First-principles data

Calculations on TiO2 [P42/mnm, no. 136] (on the lattice of GeO2) with PBE0 yield a calculated minimum direct energy gap of 4.232 eV. In experiments on unstrained TiO2 (rutile, P42/mnm), the smallest direct gap is 3.2 eV.

Calculations on MgCo5O6 [Cm, no. 8] with DFT (PBE) yield a largest local spin magnetic moment μ_spin of 2.535 μ_B.

With DFT (PBEsol), we obtain for ordered Ga0.5Al0.5P [Cm, no. 8] (-0.8% biaxial strain in the (001) plane) a ΔE vs. the undeformed cell of 1.356 meV per atom and an average in-plane stress (tensile positive) of -1.267 GPa.

With SevenNet-l3i5 (machine-learned potential), we obtain for Ti2PtNiSi2 [P21/m, no. 11] a heat of formation of -0.96 eV atom⁻¹.

With PBEsol+D3(BJ), we obtain for enargite Cu3AsS4 (-1.6% biaxial strain in the (001) plane) a cell volume per atom of 17.1 Å³/atom. Measurements on unstrained Cu3AsS4 (Pmn21) find a volume of 18.46 Å³/atom (diffraction).

With PBE0@PBE, we obtain for ZnTa2O6 [C2/m, no. 12] (at 15 GPa) a calculated minimum direct energy gap of 6.327 eV. When ZnTa2O6 (Pbcn) at ambient pressure is measured, the band gap is 4.36 eV.

Calculations on Fe2GaN3 [Imm2, no. 44] (+2.4% biaxial strain in the (100) plane, other dimensions held) with DFT (PBEsol) yield a calculated energy band gap of 0.00 eV.

With GW (G0W0@PBE), we obtain for half-Heusler TiPtGe a calculated minimum direct energy gap of 2.238 eV.

With DFT (PBEsol), we obtain for ZrPtSi2 [Pmn21, no. 31] (-3% biaxial strain in the (001) plane) a longest center-to-vertex distance in the Zr coordination polyhedron of 3.545 Å and an out-of-plane strain normal to (001) of 3.712 %.

With AM05, we obtain for CsGeCl3 [Pm-3m, no. 221] (on the lattice of CsGeBr3) a calculated energy band gap of 1.41 eV.

Calculations on Hg3Cd3STe5 [Pmmm, no. 47] (at 6 GPa) with r2SCAN+SOC yield a density of states within about 0.4 eV of the Fermi energy of 0.292 states/eV per atom.

With r2SCAN+rVV10, we obtain for ordered MoSe0.5Te1.5 [P3m1, no. 156] (+2% uniaxial strain along [11-20]) a minimum optical phonon frequency ω_min at the Γ point (imaginary modes negative) of 23.40 1/cm.

Calculations on Lu [P63/mmc] (+2% biaxial strain in the (0001) plane) with PET-OMAD-S (machine-learned potential) yield a cell volume per atom of 27.9 Å³/atom. In experiments on unstrained Lu (P63/mmc), the volume is 29.50 Å³/atom (diffraction).

With DFT (PBEsol), we obtain for SbB4As5 [R3m, no. 160] a density of states within about 0.2 eV of the Fermi energy of 0.115 states/eV per atom.

With PBEsol+D3(BJ), we obtain for In2Ga2As3Sb [Pm, no. 6] (+3% biaxial strain in the (001) plane, other dimensions held) a calculated energy band gap of 0.00 eV.

With DFT (PBE), we obtain for GaAl2As3 [Cmcm, no. 63] (at 2 GPa) a longest center-to-vertex distance in the Ga coordination polyhedron of 2.477 Å and a ΔV/V_0 of -3.119 %.

Calculations on HfZrNb2O8 [P-4m2] (-1.5% biaxial strain in the (001) plane) with r2SCAN meta-GGA (remark: doubtful) yield a density of states within about 0.4 eV of the Fermi energy of 0.522 states/eV per atom.

Calculations on D1a WNi4 with MACE-MPA-0 (machine-learned potential) yield a heat of formation of -0.11 eV atom⁻¹.

Calculations on LaTiFe4Si4 [C2/m, no. 12] with r2SCAN+rVV10 yield a density of states within about 0.2 eV of the Fermi energy of 0.725 states/eV per atom, a spin polarization ratio near the Fermi energy of -36.72 % and a largest local spin magnetic moment μ_spin of 1.001 μ_B.

With DFT (PBE), we obtain for ordered VSn0.5Ge0.5 [Pmmm, no. 47] a density of states within about 0.2 eV of the Fermi energy of 0.825 states/eV per atom and a mean carrier speed at the Fermi energy of 3.530 10⁵ m/s.

With MACE-MPA-0 (machine-learned potential), we obtain for CrNb2N3 [I4/mmm, no. 139] (remark: not the ground state) an elastic stiffness c11 of 353.0 GPa, an elastic stiffness c12 of 313.6 GPa, an elastic stiffness c13 of 152.1 GPa, an elastic stiffness c33 of 466.8 GPa and an elastic stiffness c44 of -32.11 GPa.

With r2SCAN+D3(BJ), we obtain for SnGeSi2O8 [P3, no. 143] (at 4 GPa) a m_e* of 0.56 m_0.

With r2SCAN meta-GGA, we obtain for Ru5Pt3 [P-6m2, no. 187] (+1.6% biaxial strain in the (0001) plane) a cell volume per atom of 14.5 Å³/atom.

With DFT (PBE), we obtain for NaNdO2 [I41/amd] (remark: not the ground state; doubtful: the run may have ended in a false, metastable or unconverged electronic or spin state) a largest local spin magnetic moment μ_spin of 2.876 μ_B.